Simulation summary

Compound & Symmetry & System & Method & Remark & Result & lab value \\
\hline
Nb2MoGa2 & P4/mbm & (101) surface, 9.3 Å film & HISS & doubtful: it includes the strain energy of another functional's geometry & surface energy γ 2.73 J m⁻² & - \\
MoKCs2Cl6 & No. 225 & - & HSE06 & - & magnetic moment per atom 0.30 μ_B/atom & - \\
Al5Ru7Nb2 & No. 10 & neutral missing Ru atom (site 1 of 4), supercell size: 28 atoms, reference: pure elements & mBEEF & doubtful: it includes the strain energy of another functional's geometry & ΔEf 2.27 eV & - \\
Mg2GeSiO6 & P21/c & (010) surface, 5.0 Å film & r2SCAN+rVV10 & - & CBM depth below vacuum 3.04 eV & - \\
orthorhombic strontium tin oxide & No. 62 & - & PBEsol & - & computed VBM–CBM gap 2.02 eV & optical gap = 3.88 eV (orthorhombic, powder, UV-Vis reflectance) \\
Sr2Rh5Zn5 & Pmmm & neutral Rh vacancy (next to 3 Rh and 5 Zn), 24-atom cell, from the pure elements & optB88-vdW & doubtful: it includes the strain energy of another functional's geometry & ΔEf 1.18 eV & - \\
TaW4N5 & P-6m2 & neutral Ta vacancy, 40-atom cell & vdW-DF-cx & - & DOS within ~0.4 eV of EF 0.418 states/eV per atom & - \\
Ca3Zn2Si4 & C2/m & (010) surface, 6.1 Å film & PBEsol & doubtful: the cell's symmetry or starting geometry may have kept it from a lower structure & DOS within ~0.2 eV of EF 0.484 states/eV per atom & - \\
Zr2Ta3C5 & I4/mmm & (001) surface, 11.3 Å film & PBEsol & - & DOS within ~0.2 eV of EF 0.324 states/eV per atom & - \\
AlGaNAs(100) surface & No. 31 & 3.5 Å thick layer & HISS & - & computed VBM–CBM gap 3.08 eV & - \\
YSiTe3 & - & neutral Si-on-Te antisite defect in a sheet, supercell size: 40 atoms, reference: pure elements & PBEsol & - & ΔEf 3.19 eV & - \\
ZrTi2N3 & P-3m1 & neutral H interstitial, 48-atom cell & LDA & - & DOS within ~0.4 eV of EF 0.383 states/eV per atom & - \\
AlZr4(110) surface & No. 87 & 9.9 Å thick layer & PBEsol & - & DOS within ~0.2 eV of EF 1.303 states/eV per atom & - \\
Sn2TiO4 & P42/mbc & Te substituting for Sn, 1 in 8 & PBEsol & - & computed energy separation between the highest filled and lowest empty states 0.000 eV & - \\
scheelite-type ScVO4 & I41/a & - & LAK & doubtful & hole conductivity effective mass (directional harmonic mean) 1.883 m_e & - \\
In3AgIr2Y3(10-10) surface & No. 189 & 13.1 Å thick layer & r2SCAN & - & WF 3.38 eV & - \\
InMn7Ti & No. 44 & - & MACE-MPA-0 (machine-learned potential) & doubtful: it relaxed to a cell whose proportions differ from the given one's by over 8% & ΔHf 0.03 eV/atom & - \\
BiAg3Rb2CsSb & No. 160 & - & PBEsol & - & polycrystalline longitudinal sound velocity 2.325 km/s; polycrystalline transverse sound velocity 1.280 km/s; Debye temperature from elastic constants 131.3 K & - \\
Y3LaSi4 & No. 8 & - & HSE06 & - & DOS within ~0.4 eV of EF 0.495 states/eV per atom & - \\
Pt3Hf2S7Se3 & - & neutral missing Se atom (site 1 of 3) in a sheet, 30-atom supercell & PBEsol & - & vertical distance between the top and bottom atoms 3.970 angstrom; average outward movement of the atoms coordinating the defect site 0.513 angstrom; largest atomic shift in the host crystal 0.755 angstrom & - \\
AlRu3Ta2 & No. 123 & - & PBEsol & - & ΔHf -0.52 eV/atom & - \\
IrBa3C3N3 & No. 176 & - & HSE06 & - & computed lowest direct bandgap 1.721 eV & - \\
mercury(II) selenide & No. 62 & isolated sheet, 2-layer & HSE06+D3 & - & CBM depth below vacuum 4.19 eV & - \\
SrTaNO2 & Pm & neutral Ta vacancy (next to 3 N and 3 O), 30-atom cell & DD-RSH-CAM & - & computed largest gap near EF 1.887 eV; computed energy separation between the highest filled and lowest empty states 1.887 eV; total magnetic moment per cell 1 μB; largest on-site spin moment 0.369 μB & undoped SrTaNO2 (tetragonal perovskite, I4/mcm): band gap = 2.1 eV (powder, diffuse reflectance) \\
Sn2FeBa3O9 & No. 164 & Ca replacing Ba (site 2 of 2), substituted fraction x = 1/9 & r2SCAN+rVV10 & - & DOS within ~0.4 eV of EF 0.098 states/eV per atom; spin polarization around the Fermi energy 93.54 %; total magnetic moment per cell 12 μB; largest on-site spin moment 3.445 μB & - \\
Sc4CNO2 & I4/mmm & (100) surface, 11.2 Å film & HSE06 & - & DOS within ~0.2 eV of EF 0.136 states/eV per atom & - \\
AlInSe2(010) surface & No. 2 & 5.0 Å thick layer & PBEsol & - & ionisation energy 5.24 eV & - \\
W4STe7 & No. 1 & Ta replacing W (site 1 of 4), substituted fraction x = 1/8 & HSE06 & - & computed largest gap near EF 0.827 eV; computed energy separation between the highest filled and lowest empty states 0.000 eV & - \\
Sn2ZrS6 & No. 162 & As replacing S, substituted fraction x = 1/18 & r2SCAN+D3(BJ) & - & lattice constant a 6.391 angstrom; cell length c 5.918 angstrom; ⟨d⟩ from the doped site to its 3 NNs 2.770 angstrom; relative variation of the volume per atom 0.632 % & - \\
trinickel carbide & No. 167 & Cl replacing C, substituted fraction x = 1/8 & rVV10 & doubtful: it includes the strain energy of another functional's geometry & energy of substitution 2.21 eV & - \\
GaNi4Pt4(100) surface & No. 139 & 7.8 Å thick layer & PBEsol & - & surface energy γ 2.52 J m⁻² & - \\
VTe2H & No. 160 & isolated sheet, 1 layer thick & r2SCAN+D3(BJ) & - & ionisation energy 5.11 eV & - \\